Computed values

In experiments on unstrained SiO2 (stishovite (rutile structure), P42/mnm), the density is 4.29 g/cm³ (298 K). In experiments on unstrained SiO2 (stishovite, P42/mnm), a = 4.18, c = 2.667 Å. When stishovite (SiO₂) (+2% uniaxial strain along [100]) is calculated with DFT-PBEsol, the cell parameter along the c axis is 2.667 Å, the crystal density is 4.220 g/cc, the average distance from each atom to its closest neighbor is 1.762 Å, the shortest Si nearest-neighbour distance is 1.762 Å, the longest Si bond length in the first coordination shell is 1.827 Å and the mean strain normal to the load axis is -0.544 %.
We ran MACE-MPA-0 (machine-learned potential) on NiCu2In (F-43m) and found that its enthalpy of formation is 0.0 eV per atom.
When AuCu3-type In₃Y (Pm3̄m) is calculated with PW91, the average DOS within approximately ±0.2 eV of the Fermi level is 0.441 states/eV per atom and the mean Fermi speed is 7.259 10⁵ m/s.
When AlBPSb (P3m1) is calculated with PBEsol+SOC, the electron band mass is 0.26 m₀.
In experiments on unstrained CaS (Fm-3m), the band gap is 4.5 eV. We ran GLLB-SC on NaCl-type CaS (+0.8% biaxial strain in the (111) plane) and found that its calculated band gap is 4.5 eV.
We ran PET-OMat-S (machine-learned potential) on ZrNb₂CN₂ (P3m1) (remark: without LO-TO splitting) and found that its highest Γ-point phonon frequency is 585 cm⁻¹.
We ran DFT-PBEsol on CaPd2P2 (I4/mmm) and found that its bulk modulus is 128 GPa.
We ran DFT-PBEsol on InGa2AlP4 (P-4m2) and found that its bulk modulus is 80 GPa.